DFT results

PBEsol+DMFT gives Cr$_{4}$Se$_{3}$Te$_{5}$ (R3) a computed band gap of 0.00 eV.
hybrid DFT (HSE06) predicts that AsBaBrMg (P4/nmm) (biaxial ε$_{∥}$ = +1%, (110) plane) has a computed band gap of 1.84 eV.
TPSS predicts that LuO$_{6}$PSr$_{2}$ (Fm$\bar{3}$m) (initially C2/m) has a computed band gap of 5.08 eV.
DSH gives SnSe (P21/m) a computed band gap of 0.40 eV. In experiments on SnSe (Pnma), the band gap is 0.91 eV (300 K, optical absorption edge).
HISS+SOC gives CaMg3Ta2N6 (P1) (on the lattice of CaMg3As2N6) a computed band gap of 4.66 eV.
hybrid DFT (HSE06) predicts that CSi$_{5}$ (Imm2) (remark: doubtful) has a computed band gap of 0.30 eV.
r2SCAN-L predicts that L12 trinickel silicide (+2% uniaxial deformation along [110], cell otherwise fixed) has a computed band gap of 0.00 eV. In the lab, unstrained Ni3Si (Pm-3m) shows a band gap of 0 eV (metallic, no gap).
PBEsol+DMFT predicts that TiSe (titanium monoselenide) (Pm$\bar{3}$m) has a computed band gap of 0.00 eV.